Calculated properties

Q: What does DFT-r2SCAN give for antifluorite Li2O (ε_biax = +3.6% in the (110) plane)?
A: The calculated direct band gap is 5.820 eV.

Q: What does DFT-HSE06 give for tetragonal Ba2SnTiO6 in P4/mmm (pressure: 8 GPa)?
A: The calculated direct band gap is 4.530 eV.

Task: estimate the HSE06@PBE result for InGaAl2N4 in P3m1.
Answer: calculated direct band gap 2.066 eV

Task: estimate the GW (G0W0 from PBE) result for rock-salt CsBr.
Answer: calculated direct band gap 6.882 eV
Experimentally, CsBr (Pm-3m) has a band gap of 7.3 eV.